Simulation summary

Calculations on Tl8Al (I4/mmm) with hybrid DFT (HSE06) yield a calculated band gap of 0.0 eV.
Calculations on HfNb3C3Si (R3m) with hybrid DFT (HSE06) yield a calculated band gap of 0.0 eV.
With GLLB-SC, we obtain for orthorhombic BaCu2Se2 a calculated band gap of 1.6 eV. When it is measured, the band gap is 1.63 eV (diffuse reflectance).
With hybrid DFT (HSE06), we obtain for LuB12 (Fm-3m) (on the lattice of NpB12) a calculated band gap of 0.0 eV. In the lab, unstrained LuB12 (Fm-3m) shows a band gap of 0 eV (a metal, no gap).
Calculations on BeAg2VSe4 (I-4) with hybrid DFT (HSE06) (remark: doubtful) yield a calculated band gap of 0.7 eV.
Calculations on RuMo3 (P21/m) (pressure: 12 GPa) with rev-vdW-DF2 yield a calculated band gap of 0.0 eV. Experimentally, RuMo3 (phase not stated) at ambient pressure has a band gap of 0 eV (a metal, no gap).
Calculations on LaAuZn2Si (Imm2) with DFT (r2SCAN) yield a calculated band gap of 0.0 eV.
With hybrid DFT (HSE06), we obtain for Ba2AgAuTe2F2 (P-4m2) a calculated band gap of 1.8 eV.